First-principles data

## iron nickel boride (FeNiB2) (space group Pmc2_1), biaxially strained by +2.25% in the (001) plane, cell otherwise fixed
PET-MAD-S 1.6 (machine-learned potential) results
total energy per atom referenced to zero strain: 15.49 meV per atom
mean in-plane stress σ∥ (positive = tensile): 13.51 GPa

## nickel diiodide (space group R-3m), at a pressure of 3 GPa
rev-vdW-DF2 results
DOS near EF (about ±0.2 eV): 0.816 states/eV per atom
⟨vF⟩: 2.641 10⁵ m/s
spin polarization ratio near the Fermi energy: 6.00 %
largest single-site spin moment (m_max): 1.017 μ_B
measured: NiI2 (R-3m) at ambient pressure: ordered moment 1.6 μB (for Ni, 4.2 K, neutron diffraction)

## titanium hafnium niobium oxide (TiHf2NbO8) (space group Cmm2)
LDA results
largest single-site spin moment (m_max): 0.378 μ_B

## Hf2TiNb4N7 (space group Imm2), +1.12% shear strain between [100] and [001]
MS2 results
computed VBM–CBM gap: 0.0 eV

## intermetallic Ti3Nb2Ru5 (space group P2/m)
PBEsol results
heat of formation: -0.5 eV/atom

## Ag1 B4 Na7 O10 (space group P1)
HSE06@PBE results
computed VBM–CBM gap: 4.3 eV

## platinum dialuminide (space group I4/mmm)
r2SCAN results
DOS near EF (about ±0.2 eV): 0.223 states/eV per atom
⟨vF⟩: 9.982 10⁵ m/s
VRH shear modulus G: 44.07 GPa
Hill-averaged Young's modulus: 121.1 GPa
C11: 179.0 GPa
C12: 173.6 GPa

## Ge1 Hf4 O16 Si1 Sn2 (space group P-4m2), -0.8% uniaxial deformation along [110]
PBEsol results
average volume per atom: 12 A^3/atom

## strontium hafnium tantalum oxide (Sr2HfTaO6) (space group C2/m)
PBE results
heat of formation: -3.1 eV/atom

## As2 Ga6 P1 Sb3 (space group Pm), -1.5% uniaxial deformation along [001]
PET-MAD-S 1.6 (machine-learned potential) results
total energy per atom referenced to zero strain: 1.767 meV per atom
longitudinal stress in uniaxial tension (+) or compression (−): -1.509 GPa

## lead mercury sulfide (Pb2Hg3S5) (space group I-4m2), (001) plane strained biaxially by -1%
PET-OMat-S (machine-learned potential) results
total energy per atom referenced to zero strain: 0.533 meV per atom
mean in-plane stress σ∥ (positive = tensile): -0.282 GPa

## O8 P2 Te1 (space group Pnnm), (001) plane strained biaxially by +1.5%
PBE results
total energy per atom referenced to zero strain: 1.148 meV per atom
mean in-plane stress σ∥ (positive = tensile): 1.347 GPa

## hafnium tantalum silicide (Hf3TaSi8) (space group C222)
PET-OMat-S (machine-learned potential) results
heat of formation: -0.5 eV/atom

## lead hafnium titanium oxide (Pb2HfTiO6) (space group R3m)
MACE-MPA-0 (machine-learned potential) results
C11: 150.0 GPa
C12: 179.1 GPa
C13: 64.29 GPa
C33: 197.5 GPa
C44: -194.3 GPa

## Ge1 Si3 (space group P3m1), +0.8% uniaxial deformation along [0001]
GFN1-xTB (tight binding) results
computed VBM–CBM gap: 0.4 eV

## hafnium titanium silicide (HfTi3Si8) (space group C222)
PBEsol results
computed VBM–CBM gap: 0.0 eV

## CsYAg8 (space group C2/m)
PET-OMat-S (machine-learned potential) results
average volume per atom: 27 A^3/atom

## lead magnesium sulfide (PbMgS2) (space group I4/mcm)
PET-OMAD-S (machine-learned potential) results
remark: without LO-TO splitting
highest optical phonon frequency at Γ: 349 1/cm

## Al2B2N3Sb (space group Amm2)
PBEsol results
crystallographic density Dx: 3.493 g/cm^3
average distance from each atom to its closest neighbor: 1.662 Å
unit-cell parameter a: 2.908 Å
b-axis lattice constant: 7.669 Å
unit-cell parameter c: 10.21 Å
average of the 2 shortest interatomic distances from the Sb site: 2.487 Å

## Ag1 S1 Sc1 Se1 (space group Cc)
LDA results
CBM effective mass: 0.83 m_e

## Ge3 Pb2 Si1 (space group P3m1), in the unit cell of Sn2SiGe3
PBE results
average distance from each atom to its closest neighbor: 2.565 Å
average of the 4 shortest interatomic distances from the Pb site: 2.656 Å

## γ''-iron mononitride, (001) plane strained biaxially by +0.5%
PBE results
crystallographic density Dx: 6.097 g/cm^3
average distance from each atom to its closest neighbor: 1.835 Å
shortest center-to-vertex distance in the Fe coordination polyhedron: 1.835 Å
distance from Fe to its farthest first-shell neighbor: 1.835 Å
lattice strain Δd/d0 of the (001) planes: -0.705 %

## CuAu-ordered Ga2SbAs (space group P-4m2), +0.75% biaxial strain in the (100) plane
PW91 results
wavenumber of the lowest-lying optical phonon at the Brillouin zone centre (negative if imaginary): 65.21 1/cm

## TaSiC2 (space group P63mc)
PBE results
DOS near EF (about ±0.2 eV): 0.356 states/eV per atom